Calculated properties

* cubic perovskite BaNbO₃: rSCAN cell volume per atom 14.0 A^3/atom; vs experiment: volume = 13.18 Å³/atom (diffraction)
* L12 PtPd₃ (space group Pm3̄m, cubic): r2SCAN+SOC electronic DOS in a window of about ±0.4 eV centered on the Fermi energy 1.496 states/eV per atom
* SrCuBi (space group I4₁md, tetragonal): HSE06 heat of formation -0.62 eV per atom
* LaCaAuAg (space group F4̄3m, cubic), in the SrCaAuAg lattice: r²SCAN electronic DOS in a window of about ±0.2 eV centered on the Fermi energy 0.735 states/eV per atom, avg. Fermi velocity v_F 4.680 10⁵ m/s, direction-averaged ω_p 4.534 eV, (ρλ)_avg over directions 13.05 10⁻¹⁶ Ω m²
* NbPt3S6Se2 (space group P3m1): r2SCAN+D3(BJ) cell volume per atom 19.8 A^3/atom
* PtNi2Ga (space group I-4m2): MACE-MPA-0 (machine-learned potential) lowest optical-branch frequency at the BZ center (negative for an imaginary mode) 113.3 cm-1
* AgZnAsS₄ (space group I4̄, tetragonal): AM05 cell volume per atom 21.3 A^3/atom
* Mg₂BeHgS₄ (space group R3m, rhombohedral): PET-OMat-S (machine-learned potential) heat of formation -0.91 eV per atom
* Co₂Al₂Si (space group P3̄m1, trigonal), uniaxially strained by -2% along [0001]: HSE06 electronic DOS in a window of about ±0.2 eV centered on the Fermi energy 0.431 states/eV per atom, elastic strain energy 4.214 meV atom⁻¹, σ_uniaxial (tensile > 0) -5.751 GPa
* hcp Co (space group P63/mmc): PBEsol cell volume per atom 10.4 A^3/atom; vs experiment: volume = 11.07 Å³/atom (diffraction)
* RbNiAsF₆ (space group P3, trigonal), in the RbNiSbF₆ lattice: PBEsol+DMFT max. long-lived d moment (PM state) 1.935 Bohr magnetons, maximum instantaneous local moment of a d shell 1.952 Bohr magnetons
* MgScSi₂ (space group P4/mmm, tetragonal), in the MgScGe₂ lattice: PBEsol (ρλ)_c 11.40 10⁻¹⁶ Ω m²